- ordered PbS$_{0.5}$Se$_{0.5}$ (P4/mmm, tetragonal): PBE mean atomic volume 28.5 Å3/atom
- PbHg$_{3}$S$_{4}$ (R3m, rhombohedral): PBEsol mean atomic volume 27.5 Å3/atom
- ordered Sn$_{0.5}$Si$_{4.5}$C (Cm, monoclinic), -1% uniaxial strain along [010]: LDA mean atomic volume 16.9 Å3/atom
- NbC (F$\bar{4}$3m, cubic): PET-OMAD-S (machine-learned potential) mean atomic volume 13.8 Å3/atom; vs experiment: NbC (Fm-3m): volume 11.16 Å³/atom (diffraction)
- ordered Al$_{0.75}$In$_{0.25}$N (Amm2, orthorhombic), Imm2 order: SevenNet-l3i5+D3(BJ) (machine-learned potential) mean atomic volume 11.6 Å3/atom
- Al$_{2}$Ge$_{4}$O$_{11}$ (P$\bar{1}$, triclinic), -1% uniaxial strain along [010]: PET-OMat-S+D3(BJ) (machine-learned potential) mean atomic volume 13.9 Å3/atom
- PdPtNi6 (P4/mmm): PET-OMat-S (machine-learned potential) mean atomic volume 12.1 Å3/atom
- CdHgZn2S4 (Cm), at 6 GPa: MACE-MPA-0 (machine-learned potential) mean atomic volume 21.4 Å3/atom
- Mo3WTe8 (Imm2): r2SCAN+rVV10 mean atomic volume 25.8 Å3/atom
- CuAlO$_{2}$ (Cmc2$_{1}$, orthorhombic), at 2.5 GPa: revTPSS mean atomic volume 10.6 Å3/atom; vs experiment: CuAlO2 (R-3m) at ambient pressure: volume 10.04 Å³/atom (diffraction)
- Li$_{2}$MnCoP$_{2}$ (P$\bar{4}$m2, tetragonal): r2SCAN+rVV10 mean atomic volume 13.1 Å3/atom
- HfGeO$_{4}$ (P2$_{1}$/c, monoclinic): PBE mean atomic volume 11.2 Å3/atom; vs experiment: HfGeO4 (I41/a): volume 10.34 Å³/atom (diffraction)
- NaCuH$_{2}$Se$_{2}$ (Pccm, orthorhombic): PBE mean atomic volume 20.4 Å3/atom
- ZrGeTe (P4/nmm), +2.4% uniaxial strain along [001]: r2SCAN+rVV10 mean atomic volume 21.8 Å3/atom; vs experiment: unstrained ZrGeTe (P4/nmm): volume 21.42 Å³/atom (diffraction)
- SiC (R3m, rhombohedral): optB88-vdW mean atomic volume 15.5 Å3/atom; vs experiment: SiC (P3m1): volume 10.33 Å³/atom (diffraction)
- ZrWMo$_{4}$N$_{6}$ (P3m1, trigonal), at 4 GPa: PET-OMat-S (machine-learned potential) mean atomic volume 10.3 Å3/atom